Computed values

Hf4RhZn (P4/mmm), (001)-plane biaxial strain: +3% by optB88-vdW -> theoretical electronic band gap 0.00 eV
NO2SrV (Ima2) by evGW@r²SCAN -> theoretical electronic band gap 3.87 eV
Ag2CuAsSe4 (I-4) by PET-MAD-S 1.6 (machine-learned potential) -> mean atomic volume 24.4 A^3/atom
CaIn3Zn (I4mm) by r2SCAN meta-GGA -> phonon contribution to the basal-plane electrical resistivity at 300 K 9.558 μΩ cm, phonon-limited resistivity along the c axis at 300 K 41.10 μΩ cm, e-ph coupling constant 0.274, electron MFP at 300 K 18.70 nm
CdMg2O3 (Pmmm) by r2SCAN meta-GGA -> mean atomic volume 10.8 A^3/atom
O6Pd2PtRh3 (C2/m) by optB88-vdW (remark: doubtful: it includes the strain energy of another functional's geometry) -> excess enthalpy over a mechanical mixture of R-3m RhPdO2 and R-3m RhPtO2 1.057 meV atom⁻¹
Br2CaH4S2 (C2/m) by MACE-MPA-0+D3(BJ) (machine-learned potential) -> mean atomic volume 19.4 A^3/atom
AcAsN3PZn2 (Cm) by PET-OMat-S (machine-learned potential) -> mean atomic volume 15.8 A^3/atom
Co3Ga2V (Cmmm) by DFT-LDA -> magnetization M 0.20 μ_B/atom
Al4PdRu3 (Im-3m) by WC -> theoretical electronic band gap 0.00 eV
Bi2CdIn2Mg3 (Fmmm) by HSE06 hybrid DFT -> DOS within ~0.4 eV of EF 0.323 states/eV per atom, highest Gamma-point phonon wavenumber of the calculated cell 184.8 cm-1, excess enthalpy over a mechanical mixture of P4/mmm Mg2InBi and P4/mmm Cd2InBi -8.796 meV atom⁻¹
Sc6Al2CO (Fm-3m) by WC -> theoretical electronic band gap 0.00 eV
F2GaO6ScSe2 (Pm) by HSE06 hybrid DFT -> theoretical electronic band gap 4.68 eV
ordered ZrSe0.25S0.75 (I4mm) by r2SCAN meta-GGA -> D_calc 5.980 g/cm^3, ⟨dNN⟩ 2.646 Å, a-axis lattice constant 5.097 Å, cell length c 11.55 Å, mean bond length at the S site for 6-fold coordination 2.718 Å, mean bond length at the Se site for 6-fold coordination 2.765 Å
Mo2Si2TiZr (P4mm) by HSE06 hybrid DFT -> softest optical mode frequency at q = 0 (negative if unstable) 133.6 cm-1
Ca4LaMg (P4/mmm) by r2SCAN meta-GGA -> theoretical electronic band gap 0.00 eV
BCuOSe (Cc), at 1.5 gigapascals by DFT (PBEsol) -> a-axis lattice constant 6.688 Å, cell length c 4.289 Å, D_calc 5.649 g/cm^3, ⟨dNN⟩ 1.810 Å, shortest center-to-vertex distance in the B coordination polyhedron 1.402 Å, largest B–ligand distance in the first coordination shell 1.405 Å
germanium(II) sulfide (GeS) (P3m1) by rVV10 -> theoretical direct band gap 1.343 eV [experimental value: GeS (Pnma): smallest direct gap = 1.6 eV (single crystal, room-temperature absorption)]
half-Heusler BiNiY (F-43m) by WC (remark: doubtful: the gap is so narrow that the bands may be inverted) -> hole eff. mass (directional harmonic avg.) 0.175 m_0 [experimental value: hole mass = 0.4 m_e (powder, 300 K, density-of-states mass from Seebeck and Hall data)]
Be2MgP2 (P-3m1) by r²SCANh -> theoretical direct band gap 3.674 eV
ordered Ga0.8In0.2Sb (Imm2) by HSE06 hybrid DFT -> mean atomic volume 30.1 A^3/atom
HfNbPtS6 (P3m1) by rVV10 -> DOS within ~0.2 eV of EF 0.301 states/eV per atom, Hill-averaged shear modulus GH 28.46 GPa, Hill-averaged Young's modulus 70.64 GPa, C11 148.9 GPa, C12 37.23 GPa, C13 17.14 GPa
Ta3In (Pm-3n) by MACE-MPA-0 (machine-learned potential) -> bulk modulus 120 GPa
Li5O5Ta (C2/m) by rev-vdW-DF2 (remark: doubtful: it includes the strain energy of another functional's geometry) -> formation energy from the elements -2.51 eV/atom